Formula  Space group  System  expt.  Functional  Remark  Result
TiAg3F7  R3m  bismuth atom occupying a titanium lattice site (Bi_Ti), 1 in every 4 substituted  -  DSH  -  calculated widest gap near the Fermi level 3.805 eV; calculated gap between filled and empty levels 1.435 eV; net spin moment of the cell 1 μB; largest spin moment on one atom 0.177 μB
SnSb2Te4  R-3m  Ga substituting for Sn, 14.3% Ga  -  mBEEF  -  calculated widest gap near the Fermi level 0.305 eV; calculated gap between filled and empty levels 0.000 eV
Cu2BeBr4  I-42m  -  -  HSE06  -  calculated widest gap near the Fermi level 3.615 eV; calculated gap between filled and empty levels 3.615 eV
Ca2H3Br  P-3m1  neutral bromine vacancy defect (Vac_Br), 54-atom simulation cell  -  HSE06  -  calculated widest gap near the Fermi level 1.135 eV; calculated gap between filled and empty levels 1.135 eV; net spin moment of the cell 1 μB; largest spin moment on one atom 0.015 μB
RuMgCaH6  F-43m  -  -  LDA  -  calculated widest gap near the Fermi level 2.591 eV; calculated gap between filled and empty levels 2.591 eV
wurtzite-stannite Cu2MgSiS4  -  antimony atom occupying a magnesium lattice site (Sb_Mg), 1 in every 4 substituted  undoped Cu2MgSiS4 (orthorhombic, Pmn21): band gap = 3.2 eV  r2SCAN+D4  -  calculated widest gap near the Fermi level 0.710 eV; calculated gap between filled and empty levels 0.710 eV
CdO (cadmium oxide)  Pmmn  neutral cadmium vacancy defect (Vac_Cd) (site 1 of 2), 24-atom simulation cell  undoped CdO (Fm-3m): band gap = 0.8 eV  PBEsol0  -  calculated widest gap near the Fermi level 1.492 eV; calculated gap between filled and empty levels 1.492 eV; net spin moment of the cell 2 μB; largest spin moment on one atom 0.809 μB
ZnSnPAs  I212121  -  -  HSE06  -  calculated widest gap near the Fermi level 1.173 eV; calculated gap between filled and empty levels 1.173 eV
AlGaIn2P4  Pm  neutral phosphorus vacancy defect (Vac_P) (site 3 of 8), 32-atom simulation cell  undoped Al0.25Ga0.25In0.5P (alloy, F-43m): band gap = 2.25 eV (disordered alloy, at direct-indirect crossover composition)  PBEsol+D3(BJ)  -  calculated widest gap near the Fermi level 0.275 eV; calculated gap between filled and empty levels 0.000 eV
MnPbTeO6  P312  neutral F interstitial, 27-atom cell  -  PBEsol  not the ground state  calculated widest gap near the Fermi level 0.596 eV; calculated gap between filled and empty levels 0.000 eV
monoclinic tungsten trioxide  P21/c  -  band gap = 2.7 eV (n-type)  evGW0@r2SCAN  doubtful: the k-mesh, or the interpolation on it, may be too coarse  calculated widest gap near the Fermi level 2.748 eV; calculated gap between filled and empty levels 2.748 eV
ZnAs2 (zinc diarsenide)  P43212  aluminum atom occupying a zinc lattice site (Al_Zn), 1 in every 16 substituted  undoped ZnAs2 (P21/c): band gap = 0.92 eV  r2SCAN  -  calculated widest gap near the Fermi level 1.122 eV; calculated gap between filled and empty levels 0.000 eV
CuAlSeTe  I212121  S substituting for Se, 1 in 8  -  HSE06  -  calculated widest gap near the Fermi level 1.828 eV; calculated gap between filled and empty levels 1.828 eV
Zn2CdMgO4  I-42m  -  -  BEEF-vdW  -  calculated widest gap near the Fermi level 1.005 eV; calculated gap between filled and empty levels 1.005 eV
Sn2Na3F6Cl  R-3c  lead atom occupying a tin lattice site (Pb_Sn), 1 in every 4 substituted  undoped Sn2Na3F6Cl (R-3c): optical gap = 3.88 eV (UV-vis-NIR diffuse reflectance edge)  HSE06  -  calculated widest gap near the Fermi level 3.956 eV; calculated gap between filled and empty levels 3.956 eV
AlGa2N3  Cc  neutral gallium vacancy defect (Vac_Ga) (site 1 of 2), 36-atom simulation cell  AlGa2N3 (alloy, P63mc): band gap = 4.09 eV (film, photoluminescence peak)  r2SCAN  -  calculated widest gap near the Fermi level 1.696 eV; calculated gap between filled and empty levels 0.214 eV
VAg2AsO6  P-1  germanium atom occupying an arsenic lattice site (Ge_As), 1 in every 4 substituted  -  r2SCAN  -  calculated widest gap near the Fermi level 1.559 eV; calculated gap between filled and empty levels 0.040 eV
InSb (indium antimonide)  P3m1  arsenic atom occupying an indium lattice site (As_In), 1 in every 18 substituted  undoped InSb (F-43m): band gap = 0.16 eV  HSE06  -  calculated widest gap near the Fermi level 0.391 eV; calculated gap between filled and empty levels 0.391 eV; net spin moment of the cell 0.000 μB; largest spin moment on one atom 0.000 μB
Al3In2As4Sb  I-4m2  tellurium atom occupying an arsenic lattice site (Te_As) (site 2 of 2), 1 in every 12 substituted  -  r2SCAN  -  calculated widest gap near the Fermi level 0.956 eV; calculated gap between filled and empty levels 0.000 eV
BeLa3CrS7  P63  neutral S vacancy (site 2 of 3), 24-atom cell  -  r2SCAN  not the ground state  calculated widest gap near the Fermi level 0.549 eV; calculated gap between filled and empty levels 0.549 eV
ScY3O6  R-3  potassium atom occupying a scandium lattice site (K_Sc) (site 1 of 2), 1 in every 4 substituted  -  HSE06  -  calculated widest gap near the Fermi level 5.175 eV; calculated gap between filled and empty levels 0.216 eV; net spin moment of the cell 2 μB; largest spin moment on one atom 0.269 μB
AlGaO3  Cm  chlorine atom occupying an oxygen lattice site (Cl_O) (site 1 of 9), 1 in every 27 substituted  AlGaO3 (alloy, R-3c): band gap = 6.45 eV (film, XPS energy-loss onset)  HSE06  -  calculated widest gap near the Fermi level 4.132 eV; calculated gap between filled and empty levels 0.000 eV
TlRbI2  R-3m  -  -  PBEsol  -  calculated widest gap near the Fermi level 2.922 eV; calculated gap between filled and empty levels 2.922 eV
MgNa4Ge2Se6  C2  potassium atom occupying a sodium lattice site (K_Na) (site 4 of 4), 1 in every 8 substituted  undoped MgNa4Ge2Se6 (C2): band gap = 2.53 eV (UV-vis-NIR diffuse reflectance)  HSE06  -  calculated widest gap near the Fermi level 2.775 eV; calculated gap between filled and empty levels 2.775 eV